Q: What does GGA-PBEsol give for ordered Cd₀.₈Zn₀.₂S (Imm2, orthorhombic)?
A: The lowest zone-centre optic mode frequency (negative when imaginary) is 40.14 cm-1.

Task: estimate the r²SCAN+rVV10+SOC result for Zr_Ir in NbIr (P4/mmm, tetragonal) (substitution level 1/16).
Answer: D(E) averaged from about 0.4 eV below to about 0.4 eV above EF 0.705 states/eV per atom

Task: estimate the vdW-DF3-opt2 result for Te_Se in rock-salt yttrium monoselenide (substitution level 1/27).
Answer: D(E) averaged from about 0.4 eV below to about 0.4 eV above EF 0.484 states/eV per atom

Q: What does HSE06 hybrid DFT give for Au₁₂InSi (R3̄, rhombohedral)?
A: The D(E) averaged from about 0.4 eV below to about 0.4 eV above EF is 0.218 states/eV per atom.

Task: estimate the GGA-PBEsol result for a (101) slab of Ru₄FeGa₅ (P4/mmm, tetragonal) (thickness t = 11.7 Å).
Answer: average nearest-neighbor distance ⟨dNN⟩ 2.502 Å, height difference between the highest and lowest nuclei in the film 10.80 Å and minimum distance between any two atoms 2.428 Å

Q: What does HSE12 give for a (10-11) film of SrO (about 15 Å thick)?
A: The calculated E_gap is 3.4 eV.

Task: estimate the PET-OMAD-S (machine-learned potential) result for a (110) slab of ZrPt₅Zn₄ (P4/mmm, tetragonal) (thickness t = 8.2 Å).
Answer: surface energy 1.6 J/m²

Q: What does vdW-DF2 give for v_Ta (q = 0) in TaMoIr₂ (P4/mmm, tetragonal) (supercell size: 32 atoms)?
A: The D(E) averaged from about 0.4 eV below to about 0.4 eV above EF is 0.975 states/eV per atom.

Task: estimate the r²SCAN+SOC result for BaSrMgAs₂ (Cmc2₁, orthorhombic).
Answer: average electron effective mass 0.36 mₑ

Task: estimate the HSE06 hybrid DFT result for a (010) slab of ordered Hg₀.₂Zn₀.₈Se₀.₂Te₀.₈ (Cm, monoclinic) (thickness t = 8.6 Å).
Answer: calculated minimum direct band gap 2.328 eV

Q: What does revTPSS give for a freestanding sheet of ReSTe (P1̄, triclinic) (thickness 1 layer)?
A: The E_vac − E_VBM is 5.0 eV.

Q: What does optPBE-vdW give for Y_Ba (q = 0) in BaYAgSSe₂ (Cmcm, orthorhombic) (supercell size: 36 atoms)?
A: The calculated maximum gap around the Fermi energy is 1.382 eV and the calculated E_LUMO − E_HOMO is 0.000 eV.

Task: estimate the HSE06 hybrid DFT result for v_B (q = 0) in HgB₂SnO₆ (R3̄, rhombohedral) (supercell size: 40 atoms).
Answer: calculated E_LUMO − E_HOMO 1.998 eV, net spin magnetisation per cell 3 μ_B and largest atomic spin magnetic moment 0.866 μ_B

Experimentally, CuInSe2 (I-42d) has a volume of 24.29 Å³/atom (diffraction).
Q: What does GGA-PBEsol give for copper indium diselenide (I4̄2m, tetragonal)?
A: The volume is 25 Å³ per atom.

Task: estimate the DFT-LDA result for Sb_Se (site 1 of 2) in Cd₂HgSeTe₂ (P3m1, trigonal) (substitution level 1/6) (remark: doubtful: it includes the strain energy of another functional's geometry).
Answer: energy of substitution 1.8 eV

Task: estimate the SevenNet-l3i5 (machine-learned potential) result for a (010) slab of Ti₆O (Cmmm, orthorhombic) (thickness t = 8.1 Å).
Answer: surface energy 1.5 J/m²

Task: estimate the r2SCAN meta-GGA result for Ag2CoAlS4 (C2).
Answer: magnetic moment 0.4 μB/atom

Experiment gives undoped BeO (P63mc) a band gap of 10.6 eV.
Task: estimate the r²SCANh result for Pt_Be in wurtzite beryllium oxide (substitution level 1/18).
Answer: calculated maximum gap around the Fermi energy 2.345 eV, calculated E_LUMO − E_HOMO 1.952 eV, net spin magnetisation per cell 2 μ_B and largest atomic spin magnetic moment 1.299 μ_B

Q: What does GGA-PBEsol give for v_Co (q = 0) (site 1 of 2) in Fe₃Co₄ (R3̄m, rhombohedral) (supercell size: 28 atoms)?
A: The D(E) averaged from about 0.4 eV below to about 0.4 eV above EF is 0.829 states/eV per atom, the spin polarization near EF is -52.81 %, the net spin magnetisation per cell is 57.28 μ_B and the largest atomic spin magnetic moment is 2.778 μ_B.

Task: estimate the GGA-PBEsol result for Ba₈Mg (I4/mmm, tetragonal).
Answer: ΔEf 0.0 eV atom⁻¹

Task: estimate the GGA-PBEsol result for MgMnNi₂N (P4/mmm, tetragonal).
Answer: volume 11 Å³ per atom

Task: estimate the BLYP+U result for NaTbS₂ (R3̄m, rhombohedral).
Answer: largest atomic spin magnetic moment 5.814 μ_B

Task: estimate the r²SCAN+D3(BJ)-ATM result for ordered ZrAuAl₀.₅Ga₀.₅ (P4̄m2, tetragonal).
Answer: average electron effective mass 0.43 mₑ

Q: What does r2SCAN meta-GGA give for Pb_Cu (site 1 of 2) in luzonite (Cu₃AsS₄) (substitution level 1/15)?
A: The energy of substitution is 1.1 eV.